Simulation summary

When w-BN (space group P63mc) (+1.2% uniaxial strain along [11-20]) is calculated with PET-MAD-S 1.6 (machine-learned potential), the E_strained − E_unstrained is 2.340 meV per atom and the uniaxial stress (tension positive) is 10.40 GPa.
We ran HSE06+D3(BJ) on Janus SnSSe (space group P3m1, No. 156) (ε_[11-20] = +1%, uniaxial) and found that its theoretical band gap is 1.6 eV. As measured, SnSSe (alloy, P-3m1) has a band gap of 1.59 eV (nanostructure, diffuse reflectance).
When Cu3Co (space group Pmmm) is calculated with r2SCAN, the lowest optical phonon frequency at Γ (imaginary shown as negative) is 92.29 cm-1.
When Na2TeCl2Br4 (space group I4/m, No. 87) is calculated with HSE06 (remark: doubtful: it relaxed to a cell whose proportions differ from the given one's by over 8%), the m_e* is 2.59 mₑ.
When BeSn2ZnTe4 (space group C2/m, No. 12) is calculated with r2SCAN, the lowest optical phonon frequency at Γ (imaginary shown as negative) is -173.6 cm-1.
When WNb2Al (space group P4/mmm, No. 123) is calculated with PET-OMAD-S (machine-learned potential), the bulk modulus B is 173 GPa.
When SrSiN2 (space group I-42d, No. 122) is calculated with r2SCAN, the average electronic part of the relative permittivity is 4.732, the isotropically averaged refractive index n(λ → ∞) is 2.175 and the optical birefringence (extraordinary minus ordinary) is -0.066.
When In3GaNP2As (space group Pm, No. 6) is calculated with HSE06, the cell volume per atom is 22 Å^3/atom.
When SrPtP (space group P-6m2, No. 187) is calculated with RPA@r2SCAN, the enthalpy of formation is -1.1 eV atom⁻¹.
When InGa2P2As (space group I-4m2, No. 119) (external pressure of 1 GPa) is calculated with r2SCAN, the unit cell dimension a is 3.985 angstrom, the cell length c is 17.03 angstrom, the crystal density is 4.804 g/cm³, the mean nearest-neighbour (NN) spacing is 2.413 angstrom, the shortest bond length from In to its first coordination sphere is 2.522 angstrom and the maximum distance from In to its first-shell neighbors is 2.522 angstrom.
When Li2GeS3 (space group Imm2, No. 44) is calculated with HSE06 (remark: without LO-TO splitting), the highest phonon wavenumber at q = 0 (without LO–TO splitting) is 443 cm-1.
We ran PBEsol on SiSSe (space group I212121, No. 24) and found that its cell volume per atom is 24 Å^3/atom.
When Ba3Sr3Te2Se4 (space group C2, No. 5) is calculated with MACE-MPA-0+D3(BJ) (machine-learned potential), the cell volume per atom is 35 Å^3/atom.
We ran GFN1-xTB (tight binding) on Ru7Pt (space group P-6m2) and found that its cell volume per atom is 15 Å^3/atom.
We ran LAK on Pd2AgSn (space group Fm-3m, No. 225) and found that its cell volume per atom is 18 Å^3/atom.
We ran MACE-MPA-0 (machine-learned potential) on NbRu2 (space group Fd-3m, No. 227) (remark: without LO-TO splitting) and found that its highest phonon wavenumber at q = 0 (without LO–TO splitting) is 263 cm-1.